Calculated properties

SevenNet-l3i5 (machine-learned potential) run on BaSr3Sn4O12 [Im-3m] finished: E_f = -2.2 eV atom⁻¹
LDA run on IrCoSi2 [#4] (remark: doubtful: it includes the strain energy of another functional's geometry) finished: E_f = -0.6 eV atom⁻¹
r2SCAN run on InGa2AlSb4 [#8] finished: E_f = -0.2 eV atom⁻¹
MACE-MPA-0 (machine-learned potential) run on tetragonal SiS2 [#122] finished: E_f = -0.6 eV atom⁻¹ [experimental value: SiS2 (Ibam): formation enthalpy = -250.6 kJ/mol (298 K)]
PBE run on Mg2CdZn2CuO6 [#8] finished: E_f = -1.6 eV atom⁻¹
PBEsol+D3(BJ) run on Cs3HF2 [#71] (remark: doubtful: it includes the strain energy of another functional's geometry) finished: E_f = -1.9 eV atom⁻¹
MACE-MPA-0 (machine-learned potential) run on Cd2Hg3ZnTe6 [#8] finished: E_f = -0.3 eV atom⁻¹
PBE run on NbSn2S6 [P-3m1] (remark: doubtful: it includes the strain energy of another functional's geometry) finished: E_f = -0.5 eV atom⁻¹
LDA run on TaW2ZrSeS7 [#6] (remark: doubtful: it includes the strain energy of another functional's geometry) finished: E_f = -1.2 eV atom⁻¹
r2SCAN+SOC run on Bi2SSeTe [#160] (remark: doubtful: it includes the strain energy of another functional's geometry) finished: E_f = -0.3 eV atom⁻¹
MACE-MPA-0 (machine-learned potential) run on CdZn2Se3 [#44] finished: E_f = -0.7 eV atom⁻¹
PBE run on In2GaAs3 [#156] (remark: doubtful: it includes the strain energy of another functional's geometry) finished: E_f = -0.3 eV atom⁻¹
RPBE+D3 run on Mg2GeSiN4 [#7] (remark: doubtful: it includes the strain energy of another functional's geometry) finished: E_f = -0.9 eV atom⁻¹
PBEsol run on Ga-jadeite (NaGaSi2O6) finished: E_f = -2.6 eV atom⁻¹
PBEsol run on rock-salt TiN [Fm-3m] finished: E_f = -1.9 eV atom⁻¹ [experimental value: formation enthalpy = -332.2 kJ/mol, or -1.722 eV/atom (rock-salt, 298 K)]
PBE run on NaBiTi2O6 [#12] finished: E_f = -2.4 eV atom⁻¹
PET-OMat-S (machine-learned potential) run on Cu3SbSe4 [#121] finished: E_f = -0.2 eV atom⁻¹ [experimental value: formation enthalpy = -178.6 kJ/mol, or -0.2314 eV/atom (powder, 298 K, EMF)]
r2SCAN run on Zr2TiN3 [#10] finished: E_f = -1.9 eV atom⁻¹
PBEsol run on EuAg3Au2 [#65] finished: E_f = -0.3 eV atom⁻¹
PBE run on tetragonal BaWO4 (remark: doubtful: it includes the strain energy of another functional's geometry) finished: E_f = -2.7 eV atom⁻¹ [experimental value: formation enthalpy = -407.7 kcal/mol (298 K)]
PET-OMAD-S (machine-learned potential) run on ZrTiTa12 [R-3] finished: E_f = 0.0 eV atom⁻¹
PBE run on Sn3SiGe4 [#215] finished: E_f = 0.1 eV atom⁻¹
PBEsol run on Cd2SiO4 [#55] finished: E_f = -1.8 eV atom⁻¹
PBEsol run on w-BN (remark: doubtful: it includes the strain energy of another functional's geometry) finished: E_f = -1.4 eV atom⁻¹ [experimental value: formation enthalpy = -1.364 eV/atom (powder, 298.15 K, fluorine bomb calorimetry)]
LDA run on MnBi2S4 [#166], freestanding sheet, layer count 1 (remark: doubtful: it includes the strain energy of another functional's geometry) finished: E_f = -0.4 eV atom⁻¹
PBEsol run on Zn4TiSiO8 [#216] finished: E_f = -2.0 eV atom⁻¹
vdW-DF-cx run on CuInHfO4 [Imma] (remark: doubtful: it includes the strain energy of another functional's geometry) finished: E_f = -2.1 eV atom⁻¹
r2SCAN run on ScAlN2 [C2/m] finished: E_f = -1.7 eV atom⁻¹
PBEsol run on Ti3Co3SiGe2 [#174] finished: E_f = -0.7 eV atom⁻¹
r2SCAN run on PtAuIn4 [#166] (remark: doubtful: it includes the strain energy of another functional's geometry) finished: E_f = -0.5 eV atom⁻¹
LDA run on GeSb2Te4 [#160] (remark: doubtful: it includes the strain energy of another functional's geometry) finished: E_f = -0.1 eV atom⁻¹ [experimental value: GeSb2Te4 (phase not stated): formation enthalpy = -92 kJ/mol]
AM05 run on TiTaC2 [#10] (remark: doubtful: it includes the strain energy of another functional's geometry) finished: E_f = -0.8 eV atom⁻¹